compound & symmetry & system & theory & remark & result & lab value \\
\hline
CoNiO$_6$Sr$_2$ & #139 & - & r²SCAN+U & - & largest site-resolved magnetic moment 2.35 Bohr magnetons; saturation magnetization 0.33 T; absolute spin polarisation at the Fermi level 42 %; energy advantage of parallel spin alignment over the best alternative arrangement 77 meV per magnetic atom & - \\
Cl$_6$CrCu$_2$Na & #148 & - & GGA-PBE & - & formation energy from the elements -1.00 eV per atom & - \\
BrInO$_3$Pb$_2$ & #17 & - & HSE06 & - & calculated E$_g$^dir 2.68 eV & - \\
alpha-sodium hydroxide & - & compare: structure & PBEsol against the same structure & - & PBEsol energy relative to the lower-energy structure in its trial report 2 meV/atom & - \\
Ag$_3$CsS$_4$Ti & #215 & - & r²SCAN+rVV10 & - & formation energy from the elements -0.83 eV per atom & - \\
Be$_{17}$Mn$_2$ & #12 & - & r²SCAN & - & magnetic moment 0.28 μ_B/atom & - \\
Sc2Ni3Sn2 & P-4m2 & - & GGA-PBE & - & average volume per atom 17.2 Å³ per atom & - \\
Na2BaTi2Si4O14 & Ima2 & - & r²SCAN & - & calculated bandgap 3.93 eV & - \\
Ni$_4$P & #114 & - & GGA-PBE & - & average volume per atom 11.2 Å³ per atom & - \\
Rh$_2$SbTe$_2$ & #12 & - & the learned potential PET-MAD, at its own relaxed structure and not DFT's & - & MLIP-relaxed volume 22.40 Å³ per atom; formation energy predicted by a machine-learning potential -0.498 eV per atom; energy above competing phases from a machine-learned potential 4 meV/atom & - \\
Au$_2$Ti & #71 & - & r²SCAN & - & formation energy from the elements -0.49 eV per atom & - \\
alpha-NaO$_2$V & - & - & r²SCAN+U & - & D$_{calc}$ 4.21 g cm⁻³ & - \\
RbBaBiF6 & P3 & - & HSE06 & - & calculated bandgap 6.90 eV & - \\
CoMnO3(OH) & Pm & - & r²SCAN+rVV10 & - & average volume per atom 7.8 Å³ per atom & - \\
AsCaCo$_2$Si & #123 & - & r²SCAN & - & average volume per atom 15.6 Å³ per atom & - \\
B$_2$Ca$_5$Li$_2$N$_6$ & #5 & - & r²SCAN & - & D$_{calc}$ 2.63 g cm⁻³; energy above the lowest-energy combination of other phases 28 meV/atom; cohesive energy of the solid 4.77 eV per atom & - \\
Br$_6$Ca$_2$FRb$_3$ & #139 & - & HSE06 & - & calculated E$_g$^dir 5.53 eV & - \\
cubic zinc sulfide & - & - & HSE06 with spin-orbit coupling & - & E$_g$ (HSE06+SOC) 3.35 eV; Δ$_{SO}$ (HSE06+SOC) 0.077 eV; HSE06 spin-splitting energy ΔE at the VBM 0.000 meV; CBM spin splitting (HSE06) 0.000 meV; Rashba parameter at the conduction band minimum (HSE06) 0.00 eV Å; valley splitting at the valence band maximum (HSE06) 0.000 meV & band gap 3.68 eV (zincblende, 300 K) \\
MgZn2-type GdRu$_2$ & - & - & r²SCAN & - & incompressibility 161 GPa & - \\
RbAuCl3 & P42/mnm & - & r²SCAN+rVV10 & - & formation energy from the elements -1.25 eV per atom & - \\
ordered In$_{0.5}$Al$_{0.5}$S & #140 & - & r²SCAN & - & average volume per atom 23.3 Å³ per atom & - \\
ordered KBr$_{0.5}$Cl$_{0.5}$ & #141 & - & HSEsol & - & average volume per atom 32.8 Å³ per atom & - \\
AuCs$_2$In & #63 & - & r²SCAN & the magnetic order is undecided & magnetic moment 0.10 μ_B/atom & - \\
1T-manganese disulfide & - & - & r²SCAN & - & average volume per atom 19.5 Å³ per atom & MnS2 (Pa-3): volume 18.76 Å³/atom (diffraction) \\
Zr2AlN & P63/mmc & compare: mixture & GGA-PBE & - & V$_{atom}$ (PBE) 16.51 Å³ per atom; GGA-PBE formation energy E$_{form}$ -1.100 eV per atom & - \\
clinoenstatite-type magnesium metagermanate & - & - & r²SCAN & - & average volume per atom 10.9 Å³ per atom & volume 10.88 Å³/atom (293 K, diffraction) \\
Ce$_2$Tl$_3$ & #127 & - & r²SCAN & - & D$_{calc}$ 9.72 g cm⁻³; cohesive energy of the solid 3.18 eV per atom & - \\
AlCr$_4$LiO$_8$ & #216 & element: Li & r²SCAN+U & - & average Li binding energy 4.80 eV per atom; average voltage for complete lithium deintercalation 4.80 V; Li-induced volumetric strain with respect to the empty framework 1.5 %; decomposition energy after full lithium extraction (negative if stable) 99 meV/atom; voltage averaged over the extraction of all lithium 4.80 V & - \\
CaH$_2$Pd & #63 & - & r²SCAN & - & formation energy from the elements -0.52 eV per atom & - \\
Fe2TiSi & Fm-3m & compare: mixture & PBE against the same mixture & - & formation energy from competing phases (GGA-PBE) -135 meV/atom & - \\
Cu$_2$LaO$_4$ & #15 & start: r²SCAN & spin-polarised G0W0 from r²SCAN & - & energy of the lowest unoccupied d state above the CBM (G0W0 from r2SCAN) 0.00 eV & - \\
C$_2$Cd$_3$I$_4$Se$_2$ & #6 & - & HSE06 & - & formation energy from the elements -0.20 eV per atom & - \\